According to vdW-DF2, MgTiCdGa in #47 ((010) biaxial strain, ε = -0.5%) has a volume of 19 A^3/atom.

According to WC, beta-iron monoboride has a N(E) within ~0.4 eV of EF of 0.790 states/eV per atom, a spin polarization ratio near the Fermi energy of -63.87 % and a maximum site-projected spin moment of 1.201 Bohr magnetons. In experiments on it, the ordered moment is 1.1 μB (for Fe, 4 K, magnetisation).

According to r²SCAN, SnGeSi7C3 in #8 ((001) biaxial strain, ε = -3%) has a N(E) within ~0.4 eV of EF of 0.155 states/eV per atom, a strain-induced change in total energy of 20.20 meV/atom and a mean in-plane stress σ∥ (positive = tensile) of -7.064 GPa.

At the GGA-PBEsol level, MnPd3Ni4 in #139 shows a volume of 12 A^3/atom.

At the GGA-PBEsol level, Sr4NbSb3O14 in #8 ((001) biaxial strain, ε = +1%) shows a volume of 14 A^3/atom.

At the rVV10 level, C10H5ClO3 in #2 shows a formation energy of -0.3 eV atom⁻¹.

According to r2SCAN+D3(BJ), C12H8Br2AgN4 in #2 has a theoretical density of 2.378 g cm⁻³, a mean nearest-neighbor separation of 1.288 Å, an a of 7.114 Å, a lattice constant b of 7.183 Å, a unit-cell parameter c of 8.046 Å and a mean bond length between the Ag site and its 2 nearest neighbours of 2.194 Å.

At the r²SCAN level, Y2Sc2InN5 in #5 shows a directionally averaged hole effective mass (harmonic mean) of 0.457 m₀, a median photon energy of the optical transitions of 5.522 eV and an energy difference ΔE with respect to the Imm2 ordered configuration of -4.986 meV/atom.

At the GGA-PBEsol level, Ge2Bi2S5 in #8 shows a directionally averaged hole effective mass (harmonic mean) of 0.356 m₀.

At the r²SCAN level, TiNbN2 in #123 shows a calculated band gap of 0.0 eV.

At the HSE level, Sb4Te3 in #166 (shear strain of +5.4% between the [11-20] and [0001] directions) shows a calculated band gap of 0.0 eV.

According to LAK, Sr2FeTaO6 in #123 ((001) biaxial strain, ε = +2%) has a N(E) within ~0.2 eV of EF of 0.068 states/eV per atom, a spin polarization ratio near the Fermi energy of -58.62 % and a maximum site-projected spin moment of 4.185 Bohr magnetons.